{"compound": "GaAu2BaGe", "space_group": "P4/nmm", "method": "PET-OMat-S (machine-learned potential)", "volume [Å³/atom]": 23.5}
{"compound": "TiRu2Si", "space_group": "Fm-3m", "method": "PBEsol", "volume [Å³/atom]": 13.1}
{"compound": "BaPdLiZn", "space_group": "R3m", "method": "r2SCAN+D3(BJ)-ATM", "volume [Å³/atom]": 24.0}
{"compound": "HfNbSeSTe2", "space_group": "P1", "method": "rVV10", "volume [Å³/atom]": 26.2}
{"compound": "AlGaInScN4", "space_group": "Pm", "method": "rSCAN", "volume [Å³/atom]": 12.9}
{"compound": "cubic CaZrF6", "space_group": "Fm-3m", "method": "r2SCAN+D3(BJ)", "volume [Å³/atom]": 19.3}
{"compound": "ScMn2C2", "space_group": "Fddd", "method": "r2SCAN+rVV10", "volume [Å³/atom]": 10.5}
{"compound": "L12 SnPt3", "method": "r2SCAN", "volume [Å³/atom]": 16.3, "measured": "volume = 16.00 Å³/atom (diffraction)"}
{"compound": "Hf8Ti", "space_group": "P6/mmm", "method": "AM05", "volume [Å³/atom]": 20.9}
{"compound": "HgSnCaO2Cl2", "space_group": "Cm", "method": "HSE06", "volume [Å³/atom]": 20.6}
{"compound": "Zn2Si2Bi3Sb", "space_group": "P1", "method": "SG4", "volume [Å³/atom]": 29.2}
{"compound": "Ni5Co4", "space_group": "I4/mmm", "method": "r2SCAN", "volume [Å³/atom]": 10.6}